| Crystal | Symmetry | System | Theory | Remark | Result | experimental value |
|---|---|---|---|---|---|---|
| GeSi2O6 | C222 | -0.5% uniaxial strain along [001] | DFT-PBE | - | volume 14.9 Å³ per atom | - |
| TlInNP | R3m, no. 160 | - | PBE+D3(BJ) | doubtful: it includes the strain energy of another functional's geometry | formation energy 0.38 eV per atom | - |
| Nb<sub>2</sub>CN | Pmm2, no. 25 | +1% isotropic strain within the (100) plane | DFT-PBE | - | lowest optical phonon at the zone centre (negative if imaginary) 176.9 cm⁻¹ | - |
| Cu<sub>2</sub>SnS<sub>3</sub> | Cm, no. 8 | Imm2 atomic arrangement | SevenNet-l3i5 (machine-learned potential) | - | volume 20.5 Å³ per atom | Cu2SnS3 (Cc): volume = 20.06 Å³/atom (293 K, diffraction) |
| ordered W<sub>0.5</sub>Mo<sub>0.5</sub>S<sub>0.75</sub>Se<sub>1.25</sub> | Pm, no. 6 | - | r2SCAN+rVV10 | doubtful: it includes the strain energy of another functional's geometry | formation energy -0.80 eV per atom | - |
| ordered BaZr<sub>0.5</sub>Ti<sub>0.5</sub>O<sub>3</sub> | P4/mmm, no. 123 | - | rigid-ion Morse (force field) | - | lowest optical phonon at the zone centre (negative if imaginary) 104.4 cm⁻¹ | - |
| Fe<sub>4</sub>CoMnNi<sub>2</sub> | P4/mmm, no. 123 | - | DFT-PBE | - | net magnetic moment 1.99 μB per atom | - |
| WVN<sub>2</sub> | P4/mmm, no. 123 | - | DFT-PBEsol | doubtful | formation energy -0.58 eV per atom | - |
| Fe5Co4Ni | P4/mmm | -0.5% biaxial strain in the (001) plane | DFT-PBEsol | - | density of states within about 0.2 eV of the Fermi level 0.957 states/eV per atom; spin polarisation near the Fermi level -69.64 %; largest spin moment on one atom 2.712 μB; energy relative to the unstrained cell 0.324 meV/atom; mean in-plane stress, positive in tension -0.808 GPa | - |
| cubic diamond (C) | - | -1.5% isotropic strain within the (111) plane | DFT-HSE06 | - | calculated smallest direct gap 6.686 eV | unstrained C (diamond, Fd-3m): smallest direct gap = 7.4 eV (300 K) |
| ordered In<sub>0.5</sub>Ga<sub>0.25</sub>Al<sub>0.25</sub>P | Pmm2, no. 25 | - | DFT-PBE | - | calculated smallest direct gap 1.155 eV | - |
| Hf<sub>3</sub>Nb<sub>3</sub>CN<sub>5</sub> | P3m1, no. 156 | - | DFT-PBE | - | formation energy -1.31 eV per atom | - |
| Au | - | - | LAK | - | volume 19.3 Å³ per atom | volume = 16.88 Å³/atom (293 K, diffraction) |
| ordered Ga<sub>0.5</sub>Al<sub>0.5</sub>P | P3m1, no. 156 | P = 5 GPa | DFT (LDA) | - | change in volume -4.890 % | - |
| MgYGaSnN<sub>4</sub> | Pm, no. 6 | - | GW (G0W0 from PBE) | - | calculated smallest direct gap 1.716 eV | - |
| Na<sub>2</sub>CoAlO<sub>4</sub> | C2/m, no. 12 | under uniaxial strain of -2.4% in the [001] direction | PET-MAD-S 1.6 (machine-learned potential) | - | volume 9.2 Å³ per atom | - |